Calculated properties

NbTaLi$_2$S$_6$ in R3 was studied in PET-OMat-S (machine-learned potential), where its volume equals 20 Å³/atom.
Within rSCAN, ordered Al$_{0.5}$In$_{0.5}$ in P4/mmm is found to have a volume of 21 Å³/atom.
SnHfSi2O8 in Cmmm was studied in r2SCAN, where its volume equals 10 Å³/atom.
SnSi$_2$ in I4$_1$/amd was studied in PBEsol, where its volume equals 24 Å³/atom.
Ga$_2$InPt$_3$La$_3$ in Amm2 was studied in PBEsol, where its volume equals 22 Å³/atom.
Ti$_2$ZrHfSi$_3$Ge in Pm was studied in PET-OMAD-S (machine-learned potential), where its volume equals 16 Å³/atom.
Within SevenNet-0 (machine-learned potential), η-Sn$_4$Au in Ccce is found to have a volume of 26 Å³/atom. When Sn4Au (Aea2) is measured, the volume is 24.84 Å³/atom (diffraction).
SnPb$_3$O$_4$ in Pmm2 was studied in rev-vdW-DF2, where its volume equals 20 Å³/atom.
Within PBE+D4, Cd4Zn2SeSTe4 in C2, #5 is found to have a volume of 30 Å³/atom.
SnZnCTe in R3m was studied in PET-MAD-S 1.6 (machine-learned potential), where its volume equals 22 Å³/atom.
Within PBE, TaB in Fm-3m is found to have a volume of 12 Å³/atom. Measurements on TaB (Cmcm) find a volume of 11.21 Å³/atom (diffraction).
BiSbTe$_3$ in P2$_1$/m was studied in CHGNet 0.3.0+D3(BJ) (machine-learned potential), where its volume equals 33 Å³/atom.
Zr$_3$C$_2$ in R-3c was studied in PBEsol, where its volume equals 15 Å³/atom.
PtIr$_3$ in Pmmn was studied in MACE-MPA-0 (machine-learned potential), where its volume equals 15 Å³/atom.
Within PBE, Ga5AsSb4 in Imm2 is found to have a volume of 29 Å³/atom.
Within EAM (force field), D022 Al$_3$Ti in I4/mmm (remark: doubtful: it relaxed to a cell whose proportions differ from the given one's by over 8%) is found to have a volume of 17 Å³/atom.
Ta$_2$GaAlSr$_4$O$_{12}$ in P4/m was studied in SevenNet-l3i5 (machine-learned potential), where its volume equals 13 Å³/atom.
Within PET-OMAD-S (machine-learned potential), InTe in I4/mcm is found to have a volume of 31 Å³/atom. Experimentally, InTe (Fm-3m) has a volume of 29.22 Å³/atom (diffraction).
Within PBEsol, Al$_4$Ga$_4$Sb$_7$As in R3m is found to have a volume of 28 Å³/atom.
SnGeSi$_4$O$_{12}$ in C2 was studied in MACE-MPA-0 (machine-learned potential), where its volume equals 14 Å³/atom.
AlScO$_3$ in R3c was studied in PBE, where its volume equals 10 Å³/atom. As measured, AlScO3 (Pnma) has a volume of 9.30 Å³/atom (293 K, diffraction).
Within r2SCAN, AlGaO$_3$ in R32 is found to have a volume of 9 Å³/atom.
tetragonal perovskite SnSrO$_3$ was studied in PBEsol, where its volume equals 13 Å³/atom. When SnSrO3 (Pnma) is measured, the volume is 13.07 Å³/atom (diffraction).
ordered Sn$_{0.2}$Si$_{0.8}$C in R3m was studied in PBEsol, where its volume equals 11 Å³/atom.
cubic BiNa$_3$ was studied in PET-OMAD-S (machine-learned potential), where its volume equals 27 Å³/atom.
Within optB88-vdW, gamma-CuI in F-43m is found to have a volume of 29 Å³/atom. In experiments on CuI (F-43m), the volume is 29.08 Å³/atom (diffraction).
Within PBEsol, Zn$_2$BeCd$_2$Mg$_3$S$_8$ in Cmm2 is found to have a volume of 21 Å³/atom.
ordered Ge$_{0.75}$Si$_{0.25}$O$_2$ in P2/m was studied in rigid-ion Morse (force field), where its volume equals 9 Å³/atom.
Within PBEsol, Ni$_4$CoFe$_3$B$_4$ in Amm2 is found to have a volume of 9 Å³/atom.
Within r2SCAN, Zn$_4$MnSe$_5$ in R3m is found to have a volume of 23 Å³/atom.
PtIr$_4$ in I4/m was studied in PET-MAD-S 1.6 (machine-learned potential), where its volume equals 14 Å³/atom.
Within PBE, NaLi5MnCl8 in Immm is found to have a volume of 20 Å³/atom.